Computed values

Compound	Space group	System	Method	Remark	Result	experimental value
tetragonal ordered Sn₀.₅Ge₀.₅O	No. 129	-	r²SCAN	-	calculated smallest direct gap 2.280 eV	-
rhombohedral ReZnO₃	No. 148	-	r2SCAN+rVV10	-	calculated smallest direct gap 0.842 eV	-
orthorhombic WBa₂O₅	No. 62	+3% uniaxial strain along [001]	HSE06	-	calculated smallest direct gap 4.313 eV	unstrained WBa2O5 (Pnma): band gap 3.9 eV (powder, UV-vis diffuse reflectance)
monoclinic ordered In₀.₅Ga₀.₅S₀.₂₅Se₀.₇₅	No. 6	-3% biaxial strain in the (001) plane, other dimensions held	HSE06+D3(BJ)	-	calculated smallest direct gap 1.758 eV; energy relative to the unstrained cell 17.20 meV/atom; mean in-plane stress, positive in tension -3.910 GPa	-
tetragonal TlNa₂PO₄	No. 121	-	GW (G0W0 from r2SCAN)	-	calculated smallest direct gap 5.506 eV	-
monoclinic ordered In₀.₂₅Al₀.₇₅P₀.₅Sb₀.₅	No. 8	-1% biaxial strain in the (001) plane	HSE06	-	calculated smallest direct gap 1.701 eV; energy relative to the unstrained cell 1.940 meV/atom; mean in-plane stress, positive in tension -1.216 GPa	-
r-BN	-	-	HSE06	-	calculated smallest direct gap 6.120 eV	BN (hexagonal (h-BN), P63/mmc): smallest direct gap 6.45 eV (film, doped, 300 K, photocurrent excitation spectroscopy)
Zn3SSeTe	Imm2	-	r2SCAN0	-	calculated smallest direct gap 3.071 eV	-
trigonal CoLaPoO₆	No. 149	-	HISS	-	calculated smallest direct gap 3.958 eV	-
trigonal CoSF	No. 156	-	DD-RSH-CAM	-	calculated smallest direct gap 4.646 eV	-
trigonal CdTe	No. 156	-	GW (G0W0 from PBE)	-	calculated smallest direct gap 1.456 eV	CdTe (F-43m): band gap 1.44 eV
rhombohedral ZnSiN₂	No. 166	+1% uniaxial strain along [0001]	HSE06	-	calculated smallest direct gap 4.305 eV	-
orthorhombic HfSnSi₂O₈	No. 65	-	PBEsol	-	calculated smallest direct gap 2.774 eV	-
monoclinic Al₃PAsSb	No. 8	-	HSE06	-	calculated smallest direct gap 1.487 eV; hole mass (harmonic mean over directions) 0.256 m_e	-
Rb2NaInCl6	Fm-3m	-	HSEsol	-	calculated smallest direct gap 4.472 eV; median energy of the optical transitions 10.91 eV	-
cubic ordered Sr₀.₇₅Ca₀.₂₅O	No. 221	-	RS-DDH	-	calculated smallest direct gap 5.638 eV	-
2H-WSe₂	-	-	LDA	-	calculated smallest direct gap 1.489 eV	smallest direct gap 1.69 eV (as the energy of the A exciton, extrapolated to 0 K, by reflectance contrast spectroscopy, on a flake 20 nm thick)
rhombohedral ScInO₃	No. 155	on the lattice of InGaO3	HISS	-	calculated smallest direct gap 6.200 eV	-
K2ThPbSeS3	Pm	-	r2SCAN+SOC	-	calculated smallest direct gap 2.388 eV	-
rhombohedral RhAcH₆	No. 166	-2% biaxial strain in the (0001) plane	sX-LDA	-	calculated smallest direct gap 2.801 eV; energy relative to the unstrained cell 4.284 meV/atom; mean in-plane stress, positive in tension -3.383 GPa	-
Mg3Zn2O5	C2/m	-1.5% biaxial strain in the (010) plane	HSE06	-	calculated smallest direct gap 5.077 eV; energy relative to the unstrained cell 5.117 meV/atom; mean in-plane stress, positive in tension -5.876 GPa	-
K2ThBr6	P-31m	-	LDA	-	calculated smallest direct gap 4.005 eV	-
tetragonal In₂AgAsS₂	No. 119	-	SOGGA11-X	-	calculated smallest direct gap 2.449 eV	-
CsCaLaCl6	P312	-	HSE06	-	calculated smallest direct gap 6.896 eV	-
monoclinic ordered GeS₀.₅Te₁.₅	No. 8	+0.8% biaxial strain in the (001) plane	HSE06+D3(BJ)	doubtful: a label or description may not fit the structure that was computed	calculated smallest direct gap 0.718 eV; energy relative to the unstrained cell 0.766 meV/atom; mean in-plane stress, positive in tension 0.465 GPa	-
β-CdP2	P43212	-	PBEsol	-	calculated smallest direct gap 1.522 eV	band gap 2.02 eV (single crystal, 293 K)
Ruddlesden-Popper SnBa₂O₄	No. 139	+2% uniaxial strain along [110], other dimensions held	HSE06	-	calculated smallest direct gap 4.544 eV	-
tetragonal CaPbF₄	No. 141	-	r2SCANh	-	calculated smallest direct gap 6.165 eV	-
monoclinic NaK₂H₂F	No. 8	-	mBEEF	-	calculated smallest direct gap 4.218 eV	-
tetragonal GaCuSiSe₄	No. 82	-	HISS	-	calculated smallest direct gap 3.106 eV	-
monoclinic SnCaO₃	No. 12	-	r2SCANh+SOC	-	calculated smallest direct gap 3.818 eV	-
rhombohedral Sc₃InSeTe₅	No. 160	-	r2SCAN+rVV10	-	calculated smallest direct gap 1.341 eV	-